{"compound": "InAg₃", "space_group": "Cmmm", "method": "DFT (PBE)", "density [g/cm³]": 9.215, "mean distance to the nearest neighbour [Å]": 2.880, "lattice constant a [Å]": 3.208, "lattice constant b [Å]": 5.053, "lattice constant c [Å]": 9.747, "shortest distance from Ag to another atom [Å]": 2.843}
{"compound": "TlAgSe₂", "space_group": "P3m1", "method": "MACE-MPA-0 (machine-learned potential)", "volume [Å³ per atom]": 30, "expt.": "TlAgSe2 (P-31m): volume 28.01 Å³/atom (diffraction)"}
{"compound": "SiGe", "space_group": "R3m", "method": "DFT (PBEsol)", "volume [Å³ per atom]": 21}
{"compound": "MoNbN₂", "space_group": "P3̄m1", "system": "+1.6% biaxial strain in the (0001) plane", "method": "DFT (PBE)", "strain normal to the (0001) plane [%]": -0.741}
{"compound": "Zn2HfSnN4", "space_group": "Pc", "method": "DFT (PBE)", "lattice constant a [Å]": 5.493, "lattice constant b [Å]": 6.790, "lattice constant c [Å]": 5.934, "density [g/cm³]": 7.263, "mean distance to the nearest neighbour [Å]": 2.069, "β of the conventional cell [°]": 90.20}
{"compound": "epsilon-HFeO2", "space_group": "Pmn21", "method": "DFT (LDA)", "density of states within about 0.2 eV of the Fermi level [states/eV per atom]": 1.064, "spin polarisation near the Fermi level [%]": -52.41, "largest spin moment on one atom [μB]": 2.897, "expt.": "HFeO2 (α (goethite), Pnma): ordered moment 4 μB (for Fe)"}
{"compound": "γ-Fe2SiO4", "space_group": "Fd-3m", "method": "PET-OMat-S (machine-learned potential)", "volume [Å³ per atom]": 10, "expt.": "volume 9.98 Å³/atom (296 K, diffraction)"}
{"compound": "ordered NbSSe₀.₅Te₀.₅", "space_group": "P3m1", "method": "PBE+D3(BJ)", "density [g/cm³]": 6.079, "mean distance to the nearest neighbour [Å]": 2.563, "lattice constant a [Å]": 3.396, "lattice constant c [Å]": 12.49, "mean distance from the Nb site to its 6 nearest neighbours [Å]": 2.583}
{"compound": "rock-salt InTe", "system": "-1% biaxial strain in the (001) plane", "method": "DFT (PBE)", "lowest optical phonon at the zone centre (negative if imaginary) [cm⁻¹]": 63.15}
{"compound": "CoSe", "space_group": "P63/mmc", "method": "AM05", "density of states within about 0.2 eV of the Fermi level [states/eV per atom]": 0.950, "mean Fermi velocity [10⁵ m/s]": 3.172}
{"compound": "CrTaN₂", "space_group": "P6̄", "method": "DFT (PBEsol)", "net moment [μB per atom]": 0.3}
{"compound": "YFeNi4Se8", "space_group": "F-43m", "method": "DFT (PBE)", "density of states within about 0.4 eV of the Fermi level [states/eV per atom]": 0.607, "spin polarisation near the Fermi level [%]": 33.42, "largest spin moment on one atom [μB]": 2.886}
{"compound": "Ca3BiCl3", "space_group": "Pm-3m", "method": "PET-OMat-S+D3(BJ) (machine-learned potential)", "shear modulus (Hill average) [GPa]": 18.62, "Young's modulus (Hill average) [GPa]": 46.70, "elastic constant C11 [GPa]": 79.03, "elastic constant C12 [GPa]": 7.93, "elastic constant C44 [GPa]": 11.71, "Poisson's ratio (Hill average)": 0.254}
{"compound": "Ga-II", "space_group": "I4̄3d", "method": "DFT (PBEsol)", "density [g/cm³]": 6.472, "mean distance to the nearest neighbour [Å]": 2.801, "lattice constant a [Å]": 5.988, "shortest distance from Ga to another atom [Å]": 2.801, "expt.": "Ga (phase not stated): density 5.985 g/cm³ (4 K)"}
{"compound": "ReSeTe", "space_group": "R3m", "method": "PBE+D3(BJ)", "energy of formation [eV per atom]": 0.1}
{"compound": "BaSr2Sn3O9", "space_group": "Cmmm", "method": "MACE-MPA-0 (machine-learned potential)", "energy of formation [eV per atom]": -2.3}
{"compound": "AgNaN₂O₄", "space_group": "Cm", "method": "DFT (PBE)", "lattice constant a [Å]": 8.248, "lattice constant b [Å]": 3.714, "lattice constant c [Å]": 8.037, "density [g/cm³]": 3.033, "mean distance to the nearest neighbour [Å]": 1.526, "β of the conventional cell [°]": 97.67, "expt.": "AgNaN2O4 (II, Fdd2): density 3.26 g/cm³ (298 K)"}
{"compound": "GeBiSb₃Te₇", "space_group": "P3m1", "system": "-0.75% biaxial strain in the (0001) plane", "method": "r2SCAN+rVV10", "theoretical band gap [eV]": 0.4}
{"compound": "TaO₂Br", "space_group": "P4/mmm", "method": "DFT (PBEsol)", "volume [Å³ per atom]": 20}
{"compound": "Sn3C5", "space_group": "P-43m", "method": "DFT (LDA)", "density of states at the Fermi level [states/eV per atom]": 0.061}
{"compound": "MnZnSe2", "space_group": "P3m1", "method": "AM05", "volume [Å³ per atom]": 24}
{"compound": "Bi₂Al₂Li₃", "space_group": "C2/m", "method": "DFT (PBEsol)", "mean distance from the Bi site to its 8 nearest neighbours [Å]": 3.008}
{"compound": "Zr₂MgAs₃Cl", "space_group": "P4/mmm", "method": "DFT (PBEsol)", "bulk modulus [GPa]": 86}
{"compound": "TiTaSiGe", "space_group": "Pmm2", "method": "DFT (r2SCAN)", "density of states within about 0.2 eV of the Fermi level [states/eV per atom]": 0.527, "mean Fermi velocity [10⁵ m/s]": 5.118}
{"compound": "CdZn3S2Te2", "space_group": "P-4m2", "method": "DFT (r2SCAN)", "remark": "doubtful", "hole mass (harmonic mean over directions) [m_e]": 0.289}
{"compound": "Co₃YB₂", "space_group": "P6/mmm", "method": "DFT (PBE)", "volume [Å³ per atom]": 11, "expt.": "volume 11.18 Å³/atom (diffraction)"}
{"compound": "ordered Ta₀.₅Nb₀.₅C", "space_group": "P6̄", "system": "+1.2% biaxial strain in the (0001) plane", "method": "vdW-DF-cx", "theoretical band gap [eV]": 0.0}
{"compound": "Zn₁₀Ru₂Gd", "space_group": "Cmcm", "method": "PBE+U", "energy of formation [eV per atom]": -0.2}
{"compound": "Nb₅ZrN₆", "space_group": "R32", "system": "+4.5% biaxial strain in the (10-10) plane", "method": "PET-MAD-S 1.6 (machine-learned potential)", "volume [Å³ per atom]": 12}
{"compound": "LiNbO3-type FeTiO₃", "system": "-1% biaxial strain in the (0001) plane", "method": "MACE-MPA-0 (machine-learned potential)", "energy relative to the unstrained cell [meV/atom]": 1.482, "mean in-plane stress, positive in tension [GPa]": -2.100}
{"compound": "Re₂YSiC", "space_group": "Cmcm", "method": "DFT (PBE)", "volume [Å³ per atom]": 16}
{"compound": "BaSrHf2O6", "space_group": "P4/mmm", "method": "DFT (r2SCAN)", "lattice constant a [Å]": 4.134, "lattice constant c [Å]": 8.268, "density [g/cm³]": 7.965, "mean distance to the nearest neighbour [Å]": 2.229, "shortest distance from O to its first shell of neighbours [Å]": 2.040, "longest distance from O to its first shell of neighbours [Å]": 2.094}